NH4ScAs2O7 (P21/c): calculated and measured properties

Volume: calculated: r²SCAN 11.87 Å³/atom; HSE06 11.97 Å³/atom | lab: 11.69 Å³/atom (293 K, diffraction)